Calculated properties

In experiments on Ba2YCu3O6 (P4/mmm), the ordered moment is 0.64 μB (single crystal, for Cu, neutron diffraction). tetragonal Ba₂YCu₃O₆ in P4/mmm, tetragonal was studied in r2SCAN, where its maximum local magnetic moment equals 0.50 μ_B, its saturation magnetization equals 0.00 T and its energy change from FM to the most stable non-FM ordering equals -62 meV per magnetic atom.

Within r2SCAN+rVV10, Hg2(HF)(OH)2F2 in P21 is found to have a shear modulus of 10 GPa and a Young's modulus of 27 GPa.

A dilute O solute in orthorhombic KIn₃C₂ in Immm, orthorhombic was studied in r2SCAN, where its ΔH_sol(O on C site) equals 2.81 eV, its enthalpy of solution of O substituting for C at the solubility limit equals 6.26 eV and its volume change per O atom substituting for C equals 0.6 Å³.

cubic Co₂VGe in Fm3̄m, cubic was studied in r2SCAN, where its formation energy from the elements equals -0.2 eV atom⁻¹.

monoclinic Li₄C₃ in C2/m, monoclinic was studied in HSE06, where its calculated smallest valence-to-conduction band separation at the same k-point equals 2.45 eV.

Within r2SCAN, the (10-2) surface of Al3Mo8N16 in P2/m is found to have a surface formation energy of 1.3 J/m2.

Within HSE06+D3, ScGaO3 in R-3 is found to have a V/N of 10 A^3/atom.

Experimentally, InBO3 (R-3c) has a volume of 10.36 Å³/atom (296 K, diffraction). Within HSE06, trigonal InBO₃ in P3̄1c, trigonal is found to have a V/N of 11 A^3/atom.